Calculated properties

At the DFT (r2SCAN) level, tetragonal NaSr<sub>2</sub>Co<sub>8</sub>Al<sub>6</sub>Ge<sub>2</sub> [P4/mmm, #123] shows a volume of 16.6 Å³ per atom.

At the r2SCANh level, rhombohedral InAlO<sub>2</sub> [R-3m, #166] shows a volume of 11.6 Å³ per atom.

According to DFT (r2SCAN), MnCo5Al6 [Cmmm] has a volume of 11.7 Å³ per atom.

At the DFT (r2SCAN) level, hexagonal Ti<sub>3</sub>C [P-6m2, #187] (treated as non-magnetic) shows a volume of 14.3 Å³ per atom.

At the r2SCAN+U level, orthorhombic Fe<sub>2</sub>W<sub>3</sub>O<sub>12</sub> [Pbcn, #60] shows a volume of 16.8 Å³ per atom.

According to hybrid DFT (HSE06), Mg2CrV6O12 [Cc] has a volume of 10.7 Å³ per atom.

At the DFT (r2SCAN) level, tetragonal ZnAl<sub>2</sub>SnAs<sub>4</sub> [I-4, #82] shows a volume of 24.0 Å³ per atom.

In the lab, SnO (P4/nmm) shows a volume of 18.13 Å³/atom (296 K, diffraction). At the r2SCAN+rVV10 level, tetragonal SnO [P4/ncc, #130] shows a volume of 21.0 Å³ per atom.

At the DFT (PBEsol) level, orthorhombic NiBi [Cmcm, #63] shows a volume of 18.3 Å³ per atom.

According to DFT (r2SCAN), triclinic BiTaO<sub>5</sub> [P-1, #2] has a volume of 12.7 Å³ per atom.

According to DFT (r2SCAN), rhombohedral La<sub>2</sub>OS [R-3m, #166] has a volume of 21.1 Å³ per atom.

According to DFT (r2SCAN), tetragonal NaCaReO<sub>5</sub> [P4/nmm, #129] has a volume of 15.9 Å³ per atom.

At the r2SCAN+rVV10 level, triclinic Pb<sub>3</sub>Ti<sub>2</sub>SnO<sub>12</sub> [P-1, #2] shows a volume of 12.0 Å³ per atom.

According to DFT (r2SCAN), MnCo [Pm-3m] has a volume of 11.5 Å³ per atom.

At the r2SCAN+rVV10 level, Nd2As3Se [P21/m] shows a volume of 23.5 Å³ per atom.

At the DFT (r2SCAN) level, Ir₂TbP [P2₁/c] (treated as non-magnetic) shows a volume of 17.1 Å³ per atom.

At the DFT (r2SCAN) level, NaPt3AgB [P6/mmm] shows a volume of 16.4 Å³ per atom.

At the r2SCAN+rVV10 level, tetragonal Ag<sub>12</sub>Te [P4/nmm, #129] shows a volume of 18.5 Å³ per atom.

According to DFT (r2SCAN), orthorhombic Y<sub>3</sub>Ni<sub>2</sub>RhSb<sub>3</sub> [Pnma, #62] has a volume of 20.5 Å³ per atom.

According to DFT (r2SCAN), tetragonal Nb<sub>10</sub>ZnAl<sub>4</sub> [I4/m, #87] has a volume of 17.3 Å³ per atom.

According to DFT (r2SCAN), BaGa2Se3S [Ama2] has a volume of 28.6 Å³ per atom.

According to r2SCAN+rVV10, GeSb6Te [Pm] has a volume of 29.8 Å³ per atom.

According to DFT (r2SCAN), trigonal TiNbIrPtB<sub>5</sub> [P-3m1, #164] (treated as non-magnetic) has a volume of 10.4 Å³ per atom.

When Ta2VO6 (P42/mnm) is measured, the volume is 11.05 Å³/atom (diffraction). At the hybrid DFT (HSE06) level, tetragonal Ta<sub>2</sub>VO<sub>6</sub> [I4<sub>1</sub>/amd, #141] shows a volume of 12.6 Å³ per atom.